Within GGA-PBE, ordered Ga<sub>1.5</sub>Al<sub>0.5</sub>NP (Cmm2, #35) (+1.2% (001) biaxial strain) is found to have an atomic volume of 16.2 A^3/atom.

Within MACE-MPA-0 (machine-learned potential), GeZr<sub>2</sub>O<sub>6</sub> (C222, #21) is found to have a lowest zone-centre optic mode frequency (negative when imaginary) of -37.75 cm^-1.

Within GGA-PBEsol, Fe<sub>2</sub>CoNi (Pmm2, #25) (sheared by +3.6% between the [001] and [010] axes) is found to have a density of states within about 0.4 eV of the Fermi energy of 1.131 states/eV per atom, a largest single-site spin moment (m<sub>max</sub>) of 2.466 Bohr magnetons, a strain energy of 1.416 meV per atom and a shear stress τ of 1.134 GPa.

Within LDA, CdSiTe<sub>2</sub> (P-6m2, #187) is found to have a lowest zone-centre optic mode frequency (negative when imaginary) of 27.26 cm^-1.

Within GGA-PBE, TaTiN<sub>2</sub> (Imm2, #44) (+1% (010) biaxial strain) is found to have an a-axis length of 2.960 Å, a lattice parameter b of 5.585 Å, a c-axis lattice parameter of 5.119 Å, a ρ<sub>calc</sub> of 10.08 g/cm³, a mean NN distance of 2.203 Å and a smallest first-neighbour distance of tantalum of 2.201 Å.

Within PBE+U, In<sub>2</sub>O (Pn-3m, #224) is found to have a density of states within about 0.2 eV of the Fermi energy of 0.546 states/eV per atom, a c<sub>11</sub> of 57.87 GPa, a c<sub>12</sub> of 36.16 GPa and a c<sub>44</sub> of -10.92 GPa.

ordered W<sub>0.5</sub>Mo<sub>0.5</sub>S<sub>2</sub> (P-6m2, #187) (+1.2% [11-20] uniaxial strain) was studied in PBE+D3(BJ), where its computed band gap equals 0.80 eV. Experiment gives unstrained W0.5Mo0.5S2 (alloy, P63/mmc) a band gap of 1.4 eV (photoluminescence at ambient conditions).

Within PET-MAD-S 1.6 (machine-learned potential), TaVC<sub>2</sub> (P6<sub>3</sub>mc, #186) (remark: doubtful: the cell is unstable against strain in DFT) is found to have a modulus of rigidity (Hill average) of 49.41 GPa, a Young's modulus E in the Hill approximation of 137.6 GPa, a c<sub>11</sub> of 307.1 GPa, a c<sub>12</sub> of 284.9 GPa, a c<sub>13</sub> of 92.49 GPa and a c<sub>33</sub> of 382.9 GPa.

PdS (P4<sub>2</sub>/mmc, #131) was studied in GGA-PBE, where its computed band gap equals 0.00 eV. In the lab, PdS (P42/m) shows a band gap of 1.6 eV.

ordered In<sub>0.5</sub>Al<sub>0.5</sub>MnSn (P4mm, #99) (ferromagnetically ordered) was studied in GGA-PBEsol (remark: doubtful: it includes the strain energy of another functional's geometry), where its E<sub>form</sub> equals 0.04 eV atom⁻¹.

B2 CsBr was studied in r²SCAN, where its K<sub>0</sub> equals 16 GPa. Experiment gives it a bulk modulus of 15.92 GPa.

Within GGA-PBE, GaAl<sub>2</sub>BN<sub>4</sub> (Pm, #6) (under 6 GPa pressure) is found to have a distance from N to its farthest first-shell neighbor of 1.988 Å and a change in cell volume of -2.704 %.

SrIn<sub>2</sub>P<sub>2</sub> (P6<sub>3</sub>/mmc, #194) was studied in HSE06@PBE, where its computed band gap equals 1.01 eV.

ordered Ta<sub>0.5</sub>Nb<sub>0.5</sub>N (P-6, #174) (+2% [0001] uniaxial strain) was studied in GGA-PBEsol, where its a-axis length equals 5.162 Å, its c-axis lattice parameter equals 5.896 Å, its ρ<sub>calc</sub> equals 11.05 g/cm³, its mean NN distance equals 2.074 Å, its smallest first-neighbour distance of niobium equals 2.168 Å and its distance from Nb to its farthest first-shell neighbor equals 2.174 Å.

Mo4Cr4CN7 (P3m1) (+1% biaxial strain in the (0001) plane) was studied in MACE-MPA-0 (machine-learned potential), where its strain energy equals 3.838 meV per atom and its half-trace of the in-plane stress tensor (compression negative) equals 6.506 GPa.

Within MACE-MPA-0 (machine-learned potential), Mn<sub>2</sub>Ni (P4/nmm, #129) is found to have a lowest zone-centre optic mode frequency (negative when imaginary) of 93.06 cm^-1.